[N12-SX] LiNSr [P4₂/mmc]: calculated band gap Eg = 1.09 eV
[HSE06 hybrid DFT] Au₃Br₆CsNa₂ [C2/m]: calculated band gap Eg = 4.13 eV
[HSE06 hybrid DFT] OPb₂SSr₆ [Fm3̄m]: calculated band gap Eg = 0.29 eV
[HISS] BaO₆PbW [P312], pressure: 2 GPa: calculated band gap Eg = 3.32 eV
[HSE06 hybrid DFT] Pd₃Sc₂Y [P4/mmm]: calculated band gap Eg = 0.00 eV
[HSE06 hybrid DFT] ordered Mg₀.₆Zn₀.₄Se [R3̄m]: calculated band gap Eg = 1.40 eV
[QSGW] PbSnO₃ (lead metastannate) [R3̄c]: calculated band gap Eg = 3.76 eV; vs measured: PbSnO3 (Fd-3m): band gap 2.8 eV (powder, UV-vis diffuse reflectance)
[HSE06 hybrid DFT] ordered CuIn₀.₅Ga₀.₅Se₁.₅S₀.₅ [Cm]: calculated band gap Eg = 0.97 eV
[HSE06 hybrid DFT] Mg₃N₂ (magnesium nitride) [R3̄c], -0.5% strain applied along the [0001] axis: calculated band gap Eg = 2.33 eV; vs measured: unstrained Mg3N2 (Ia-3): band gap 2.8 eV
[r2SCAN meta-GGA] ordered HgS₀.₃₇₅Se₀.₁₂₅Te₀.₅ [P3m1]: calculated band gap Eg = 0.00 eV
[WC] CSc₂ZnZr [P4/mmm]: calculated band gap Eg = 0.00 eV
[HSE06 hybrid DFT] ordered InP₀.₂₅As₀.₇₅ [I4̄2m]: calculated band gap Eg = 0.60 eV
[M06-SX] GaAlAsSb [Pmm2]: calculated band gap Eg = 0.87 eV
[HISS] C₅Mo₂TaW₂ [P3m1]: calculated band gap Eg = 0.00 eV
[HISS] BiMnRu₂ [Fm3̄m], fixed MnRu₂Sb cell: calculated band gap Eg = 0.00 eV
[HISS+SOC] BiCa₄IS₂ [I4/mmm]: calculated band gap Eg = 1.53 eV
[r2SCAN+SOC] Cl₄CuLi₃ [R3m]: calculated band gap Eg = 2.18 eV
[PBEsol0+SOC] As₆BGaIn₄ [C222]: calculated band gap Eg = 0.81 eV
[DFT (PBEsol)] Sc8CoIr [P-1]: calculated band gap Eg = 0.00 eV
[HSE06 hybrid DFT] In4NAs2Bi [R3m], on the lattice of In4NAs2Sb: calculated band gap Eg = 0.00 eV
[DFT-LDA] Al₂Bi₃Ga₃P₂ [R3m]: calculated band gap Eg = 0.00 eV
[HSE06 hybrid DFT] B₂CoFe [Imm2], fixed FeRuB₂ cell: calculated band gap Eg = 0.00 eV
[r2SCAN+D3(BJ)] I₆TiV [P3̄1m], fixed ZrVI₆ cell: calculated band gap Eg = 0.24 eV
[HISS] Mo3PtS7Te [P3m1]: calculated band gap Eg = 0.00 eV